Computed values

PBEsol run on LiMoTa2 (Fm-3m, #225) finished: cell volume per atom = 15.9 A^3/atom
PET-OMAD-S (machine-learned potential) run on O6PbSrTa2 (P4/mmm, #123), biaxially strained by -0.75% in the (110) plane finished: cell volume per atom = 13.0 A^3/atom
GFN1-xTB (tight binding) run on ordered W0.75Mo0.25S2 (P-6m2, #187), uniaxially strained by +1% along [1-100] finished: cell volume per atom = 17.3 A^3/atom
SevenNet-0 (machine-learned potential) run on AlTb3 (Pm-3m, #221), uniaxially strained by -2% along [111] finished: cell volume per atom = 27.1 A^3/atom
PBE run on F2Ge (Pnma, #62) (remark: doubtful: it relaxed to a cell whose proportions differ from the given one's by over 8%) finished: cell volume per atom = 14.5 A^3/atom [lab value: F2Ge (P212121): volume 16.73 Å³/atom (diffraction)]
PBEsol run on ordered Sn0.5Si2Ge1.5C (Cm, #8), uniaxially strained by +1% along [001] finished: cell volume per atom = 17.3 A^3/atom
PBE run on AlCd4O8V (P2/m, #10) finished: cell volume per atom = 12.0 A^3/atom
PBEsol run on ordered Mg0.125Cd0.875O (P3m1, #156) finished: cell volume per atom = 15.6 A^3/atom
PBE run on defect chalcopyrite CdGa2Se4, biaxially strained by -0.5% in the (001) plane finished: cell volume per atom = 26.9 A^3/atom [lab value: unstrained CdGa2Se4 (I-4): volume 25.28 Å³/atom (diffraction)]
SevenNet-l3i5 (machine-learned potential) run on Li2O2Pb (C2/c, #15) (remark: doubtful: it relaxed to a cell whose proportions differ from the given one's by over 8%) finished: cell volume per atom = 14.9 A^3/atom
CHGNet 0.3.0 (machine-learned potential) run on BaZnF4 (Cmc21), +0.5% uniaxial strain along [100] finished: cell volume per atom = 15.8 A^3/atom [lab value: unstrained BaZnF4 (Cmc21): volume 14.85 Å³/atom (295 K, diffraction)]
r²SCAN run on C2Hf3N4Nb3 (Cm, #8) finished: cell volume per atom = 11.4 A^3/atom
LDA run on In2SbBi (P4mm) finished: cell volume per atom = 28.3 A^3/atom
LDA+U run on O9Pb3SnTi2 (Cmmm, #65) finished: cell volume per atom = 12.5 A^3/atom
rVV10 run on Mo3ReS6Se2 (Cm, #8) finished: cell volume per atom = 19.2 A^3/atom
MACE-MPA-0 (machine-learned potential) run on PbFCl-type OSZr, uniaxially strained by +2% along [110] finished: cell volume per atom = 14.1 A^3/atom [lab value: unstrained OSZr (P213): volume 15.40 Å³/atom (diffraction)]
CHGNet 0.3.0 (machine-learned potential) run on Co6GeSi5 (Pmm2, #25), uniaxially strained by -1.5% along [001] (remark: doubtful: it relaxed to a cell whose proportions differ from the given one's by over 8%) finished: cell volume per atom = 11.9 A^3/atom
PBEsol run on ordered Ga1.5Al0.5O3 (R3, #146), uniaxially strained by -1.2% along [1-100] finished: cell volume per atom = 9.4 A^3/atom
PBEsol run on AlAsCr2 (P2_1, #4), biaxially strained by -1.5% in the (100) plane finished: cell volume per atom = 12.8 A^3/atom
LDA run on TaNbP2 (Pc) finished: cell volume per atom = 15.3 A^3/atom
PBEsol run on AgBeN (P21/c) finished: cell volume per atom = 11.5 A^3/atom
PBE run on AlGaNSb (P3m1, #156) finished: cell volume per atom = 18.2 A^3/atom
r²SCAN run on cubic InN finished: cell volume per atom = 15.7 A^3/atom [lab value: InN (P63mc): volume 15.39 Å³/atom (diffraction)]
rigid-ion Morse (force field) run on ordered Mg0.25Zn0.75O (P3m1, #156), biaxially strained by -0.5% in the (0001) plane finished: cell volume per atom = 11.7 A^3/atom